Compound  Symmetry  Case  Theory  Remark  Result  measured
Nb2O7Sn2  C2/m, #12  -  DFT-HSE06  -  calculated band gap 2.50 eV  Nb2O7Sn2 (Fd-3m): band gap 2.3 eV (powder, diffuse reflectance absorption edge)
AlInLaSr  P4mm, #99  -  SCAN+rVV10  -  ΔEf -0.44 eV/atom  -
HgMgP4Sn2  I-4, #82  -  DFT-PBEsol  -  directional harmonic mean hole mass ⟨1/mh*⟩⁻¹ 0.206 m_0; polycrystalline shear modulus in the Voigt-Reuss-Hill approximation 27.94 GPa; Hill-averaged Young's modulus 73.07 GPa; C11 87.30 GPa; C12 51.95 GPa; C13 51.34 GPa  -
F5Fr2NbO  I4mm, #107  -1.5% uniaxial strain along [100]  DFT-PBEsol  without LO-TO splitting  top zone-centre optical mode 869 cm^-1  -
Cu2ScY  Fm-3m, #225  -  DFT (LDA)  -  calculated band gap 0.00 eV  -
BaSr2S3  P-3m1  -  DFT-r2SCAN  -  mean atomic volume 29.4 Å³/atom  -
Ba3NbO9SrTa  P3m1, #156  -  DFT-r2SCAN  -  ΔEf -3.23 eV/atom  -
Na8O3Se  Pm-3m, #221  -  DFT-PBEsol  -  elastic-constant Debye temperature TD 368.2 K  -